Ge2Bi2Te5 in Cm, -1.6% biaxial strain in the (001) plane by HSE06@PBE (remark: doubtful: the k-points may have missed a band edge, or a crossing of bands) => calculated smallest direct gap 0.508 eV
WMoS$_3$Se in P3m1 by HSE06 hybrid DFT => calculated smallest direct gap 1.619 eV
indium aluminum antimonide InAlSb$_2$ in Cm, under uniaxial strain of +2% in the [001] direction by DFT-LDA => calculated smallest direct gap 0.246 eV
cadmium scandium indium oxide CdScInO$_4$ in R3m by r2SCAN meta-GGA => calculated smallest direct gap 1.642 eV
scandium gallium nitride Sc$_4$GaN$_5$ in C2/m by HSE03 => calculated smallest direct gap 2.160 eV
magnesium cadmium zinc sulfide MgCd$_2$ZnS$_4$ in P3m1 by GLLB-SC => calculated smallest direct gap 2.935 eV
BeZnS2 in R3m by HSE06+D3(BJ) => calculated smallest direct gap 4.580 eV
delta-GaSe in P6$_3$mc, ε$_{biax}$ = +1.5% in the (0001) plane by PBE+D3 => calculated smallest direct gap 0.445 eV; vs observed: GaSe (P63mc): band gap 3.5 eV (film, 1 layer, 77 K, scanning tunnelling spectroscopy)
Mg$_4$H$_2$O$_5$ in P$\bar{3}$m1, uniaxial ε_[1$\bar{1}$00] = +1.5%, ε$_⊥$ = 0 by HSE06@PBE => calculated smallest direct gap 6.007 eV
ScGaAl2O6 in Cm by DFT (PBE) => calculated smallest direct gap 3.961 eV
magnesium sulfide MgS in P6$_3$mc, under 3 GPa by HSE06@PBE => calculated smallest direct gap 4.745 eV
tetragonal rutile SnO$_2$ by HSE06 hybrid DFT => calculated smallest direct gap 2.727 eV; vs observed: band gap 3.6 eV (bulk)
SnSi$_3$C$_4$ in P3m1, +3% (0001) biaxial strain, out-of-plane dimension fixed by GFN1-xTB (tight binding) => calculated smallest direct gap 2.856 eV
enargite-type Cu$_3$PSe$_4$ by HSEsol => calculated smallest direct gap 1.070 eV; vs observed: band gap 1.35 eV (optical band gap)
magnesium yttrium telluride MgY$_2$Te$_4$ in P$\bar{6}$m2, ε$_{biax}$ = +2% in the (0001) plane by GW (G0W0 from PBEsol) => calculated smallest direct gap 2.149 eV
Ca3Al2N4 in C2/c, +2% uniaxial strain along [001] by MS2 => calculated smallest direct gap 2.927 eV